{"compound": "CdF6RbSc", "space_group": "P312, #149", "method": "LDA", "ΔHf [eV atom⁻¹]": -3.3}
{"compound": "AsSbTi2Zr2", "space_group": "I4mm, #107", "method": "HSE12s", "calculated band gap [eV]": 0.0}
{"compound": "sodium azide (NaN3)", "space_group": "I4/mcm, #140", "method": "MGGAC", "CBM effective mass [mₑ]": 0.98}
{"compound": "Ge2LaPt2Ti", "space_group": "P-3m1, #164", "method": "r²SCAN", "ΔHf [eV atom⁻¹]": -1.0}
{"compound": "monoclinic wolframite-type copper tungstate", "system": "ε_biax = +3% in the (010) plane", "method": "LDA+SOC", "remark": "not the ground state", "density of states within about 0.4 eV of the Fermi energy [states/eV per atom]": 0.279, "maximum local spin moment [μB]": 0.512, "maximum absolute local orbital moment [μB]": 0.046, "measured": "unstrained CuWO4 (triclinic cuproscheelite, P-1): ordered moment = 0.67 μB (for Cu)"}
{"compound": "Hf2In", "space_group": "P6_3/mmc, #194", "method": "LDA", "volume [Å3/atom]": 20}
{"compound": "KP3", "space_group": "I4/mcm, #140", "method": "r²SCAN", "remark": "without LO-TO splitting", "top zone-centre optical mode [cm⁻¹]": 817}
{"compound": "L12 Pd3Sn", "space_group": "Pm-3m", "system": "+3% biaxial strain in the (110) plane, other dimensions held", "method": "rSCAN", "strain energy per atom [meV per atom]": 30.32, "average in-plane stress (tensile positive) [GPa]": 9.398}
{"compound": "Hg2STe3Zn2", "space_group": "R3m, #160", "method": "HSE06", "calculated direct band gap [eV]": 0.173}
{"compound": "Co2RuSi2", "space_group": "I4/mmm, #139", "method": "PBEsol", "density of states within about 0.2 eV of the Fermi energy [states/eV per atom]": 1.223, "elastic stiffness c11 [GPa]": 219.0, "elastic stiffness c12 [GPa]": 231.6, "elastic stiffness c13 [GPa]": 197.1, "elastic stiffness c33 [GPa]": 310.9, "elastic stiffness c44 [GPa]": 30.78}
{"compound": "AgAlTi", "space_group": "Immm, #71", "method": "r²SCAN", "e-ph coupling constant": 0.580, "electronic mean free path ℓ at 300 K [nm]": 2.631}
{"compound": "CLu3Tl", "space_group": "Pm-3m, #221", "system": "cell parameters taken from La3TlC", "method": "LAK", "density of states within about 0.2 eV of the Fermi energy [states/eV per atom]": 0.143}
{"compound": "Hf2MoN3", "space_group": "Immm, #71", "method": "vdW-DF-C09", "density of states within about 0.2 eV of the Fermi energy [states/eV per atom]": 0.359}
{"compound": "Ca2S3Y", "space_group": "P-3m1, #164", "system": "ε_[0001] = +1.5%, uniaxial", "method": "HSE06", "remark": "without LO-TO splitting", "top zone-centre optical mode [cm⁻¹]": 308}
{"compound": "Hg3La2Sr", "space_group": "P4/mmm, #123", "method": "PBEsol", "lowest ω_opt(Γ) (< 0 if imaginary) [cm⁻¹]": 40.53}
{"compound": "zinc-blende boron phosphide", "system": "ε_biax = -2.4% in the (111) plane", "method": "PET-MAD-S 1.6 (machine-learned potential)", "strain energy per atom [meV per atom]": 19.74, "average in-plane stress (tensile positive) [GPa]": -11.88}
{"compound": "beta-As2BaZn2", "space_group": "I4/mmm, #139", "method": "r²SCAN", "ΔHf [eV atom⁻¹]": -0.8}
{"compound": "3R-tantalum disulfide", "system": "ε_[0001] = -3%, uniaxial", "method": "optB88-vdW", "lowest ω_opt(Γ) (< 0 if imaginary) [cm⁻¹]": 225.3}
{"compound": "AuCdCs2I", "space_group": "P4/nmm, #129", "system": "under an applied pressure of 4 GPa", "method": "PBEsol", "remark": "doubtful", "density of states within about 0.2 eV of the Fermi energy [states/eV per atom]": 0.224}
{"compound": "AsCaClHg", "space_group": "R-3m, #166", "method": "r²SCAN", "remark": "doubtful: it includes the strain energy of another functional's geometry", "ΔHf [eV atom⁻¹]": -1.3}
{"compound": "Be2Cd2MgTe5", "space_group": "I-4m2, #119", "method": "PET-OMat-S (machine-learned potential)", "volume [Å3/atom]": 30}
{"compound": "AsIn4N2Sb", "space_group": "Pmm2, #25", "method": "PBEsol", "remark": "without LO-TO splitting", "top zone-centre optical mode [cm⁻¹]": 415}
{"compound": "Al7As5Sb2", "space_group": "I-4m2, #119", "method": "r²SCAN", "ΔHf [eV atom⁻¹]": -0.5}
{"compound": "Ba2CoCu2O2Se2", "space_group": "I4/mmm, #139", "method": "PBEsol+SOC", "magnetization M [Bohr magnetons per atom]": 0.3}
{"compound": "In5Ge", "space_group": "Cmmm", "system": "on the lattice of In5Sn", "method": "BEEF-vdW", "density of states within about 0.2 eV of the Fermi energy [states/eV per atom]": 0.540}
{"compound": "Cd2SnGeN4", "space_group": "I-4", "method": "r²SCAN", "volume [Å3/atom]": 14}
{"compound": "Zr3IrRh2Zn3", "space_group": "P-62m", "method": "HSE06", "volume [Å3/atom]": 17}
{"compound": "In2Mg2O5", "space_group": "R3m, #160", "system": "ε_[0001] = -1.5%, uniaxial", "method": "r²SCAN", "volume [Å3/atom]": 13}
{"compound": "In2Al5P7", "space_group": "I-4m2", "method": "GFN1-xTB (tight binding)", "volume [Å3/atom]": 23}
{"compound": "Cl4Cs3Fr", "space_group": "Cmmm, #65", "method": "HSE06", "volume [Å3/atom]": 44}
{"compound": "PtS2SnTe2", "space_group": "P3m1, #156", "system": "+2% (0001) biaxial strain, out-of-plane dimension fixed", "method": "r2SCAN+D3(BJ)", "average nearest-neighbor distance ⟨dNN⟩ [angstrom]": 2.661, "minimum distance from Te to its nearest neighbors [angstrom]": 2.673, "longest Te–neighbour distance in the first coordination sphere [angstrom]": 2.677}
{"compound": "CdCsF6Li", "space_group": "P312, #149", "method": "PET-MAD-S 1.6 (machine-learned potential)", "VRH shear modulus G [GPa]": 10.32, "aggregate Young's modulus Y (VRH) [GPa]": 27.09, "elastic stiffness c11 [GPa]": 39.26, "elastic stiffness c12 [GPa]": 19.64, "elastic stiffness c13 [GPa]": 15.30, "elastic stiffness c33 [GPa]": 38.16}